With r2SCAN meta-GGA, we obtain for Ta3Mn3C (P-31m, No. 162) a net moment of 0.00 μB per atom. Calculations on Ba3Er2O6 (C2/m, No. 12) with HSE06 hybrid DFT yield a volume of 18.5 Å³ per atom. With r²SCAN+rVV10, we obtain for matlockite-type BaIF a bulk modulus of 35 GPa. Experiment gives it a bulk modulus of 36 GPa (powder, high-pressure X-ray diffraction). With r2SCAN meta-GGA, we obtain for Ba2CuSbO6 (Fm-3m, No. 225) a density of 7.01 g/cm³ and a cohesive energy of 4.76 eV/atom. Calculations on ScAlSi (Cmcm) with r2SCAN meta-GGA yield a bulk modulus of 104 GPa. Calculations on BeInAlTe4 (I-4, No. 82) with r2SCAN meta-GGA yield a net moment of 0.00 μB per atom. With r²SCAN+D4, we obtain for CNS2F5 (P-1, No. 2) an energy of formation of -1.05 eV per atom. With r²SCAN+U, we obtain for FeP2O4F4 (C2, No. 5) a net moment of 0.00 μB per atom. With DFT (PBE), we obtain for LaGaSb2 (C2221, No. 20) a density of 6.66 g/cm³, an energy above competing phases of 18 meV/atom, a cohesive energy of 3.76 eV/atom and a states at Fermi level of 0.28 per eV per atom. Calculations on Zr2SbSe5I (P21/m, No. 11) (non-spin-polarized) with r²SCAN+rVV10 yield a volume of 28.4 Å³ per atom. With r²SCAN+U, we obtain for Mn2FeReO6 (P21/c) a calculated least direct gap of 0.26 eV. With r2SCAN meta-GGA, we obtain for Y2NCl3 (C2/c, No. 15) an energy of formation of -2.46 eV per atom. Calculations on Nb4SiTe4 (P4/mcc, No. 124) with r²SCAN+rVV10 yield a density of 5.66 g/cm³, an energy above competing phases of 19 meV/atom, a cohesive energy of 5.35 eV/atom and a states at Fermi level of 0.17 per eV per atom. Calculations on NaMg2PCl2 (P-3m1, No. 164) with r²SCAN+rVV10 yield a volume of 23.1 Å³ per atom. With r²SCAN+rVV10, we obtain for Cd3AsAt3 (Pm, No. 6) a density of 6.47 g/cm³. With r2SCAN meta-GGA, we obtain for MoSiO4 (C2/m, No. 12) a largest atomic moment of 1.06 μB and a magnetisation of 0.00 T. With HSE06 hybrid DFT, we obtain for In2Nb3Tc3Te6 (P-6) a calculated band gap of 0.80 eV. With PBEsol, fully quasi-harmonic, we obtain for LiLuS2 (R-3m) a mean linear thermal expansion at 300 K in the full quasi-harmonic approximation by PBEsol of 24.1 10⁻⁶/K. Calculations on Cs2C7N10 (P1, No. 1) with HSE06 hybrid DFT yield a calculated least direct gap of 3.37 eV. With r²SCAN+U, we obtain for NiMnCrO4 (Imma, No. 74) a volume of 10.5 Å³ per atom. With an independent-particle absorption spectrum (r²SCAN+rVV10, shifted to HSE06's gap), we obtain for LiPbF3 (P63, No. 173) (gap: HSE06, wavelength: 589, thickness: 500) a calculated height of the onset of absorption above the band gap of 0.00 eV, a spread of the onset of absorption between polarisations of 0.33 eV, an absorption coefficient at 589 nm of 0.00 per μm, a limiting solar efficiency of a film 500 nm thick of 0.0 %, a refractive index at 589 nm of 1.80 and a birefringence at 589 nm of 0.021. With r2SCAN meta-GGA, we obtain for ZrWCo4Ga2 (R-3m, No. 166) a largest atomic moment of 1.19 μB, a magnetisation of 0.44 T, a size of the spin polarisation at Fermi level of 100 % and a lead of parallel spins over the best other order of 113 meV per magnetic atom. Calculations on Sr2YSbO6 (P21/c, No. 14) with r2SCAN meta-GGA yield a calculated least direct gap of 4.83 eV. With r2SCAN meta-GGA, we obtain for Mn5Ge3 (P63/mcm, No. 193) an energy of formation of -0.19 eV per atom. Calculations on K2CrCl4 (P4/mmm, No. 123) with r²SCAN+rVV10 yield an energy of formation of -1.93 eV per atom. Experiment gives K2CrCl4 (phase not stated) a formation enthalpy of -303.6 kcal/mol. Calculations on Na5LiO3 (Amm2, No. 38) with DFT (PBE) yield an energy of formation of -1.22 eV per atom. Calculations on FeCoPt (P-3m1) with r2SCAN meta-GGA yield a largest atomic moment of 3.18 μB, a magnetisation of 1.60 T, a size of the spin polarisation at Fermi level of 61 % and a lead of parallel spins over the best other order of 92 meV per magnetic atom. With DFT (PBE), we obtain for NaInS2 (Fd-3m, No. 227) a calculated least direct gap of 1.84 eV. Calculations on Rb2BeCo2O4 (P42/nnm, No. 134) with r2SCAN meta-GGA yield a largest atomic moment of 2.33 μB, a magnetisation of 0.00 T and a lead of parallel spins over the best other order of -84 meV per magnetic atom. Calculations on MoCrB4 (R-3m) with r2SCAN meta-GGA yield a shear modulus of 240 GPa and a Young's modulus of 570 GPa. With r²SCAN+rVV10, we obtain for Rb2BaCl4 (I4/mmm) a net moment of 0.00 μB per atom. With DFT (PBE), we obtain for TiCoH6 (F-43m, No. 216) a volume of 6.6 Å³ per atom.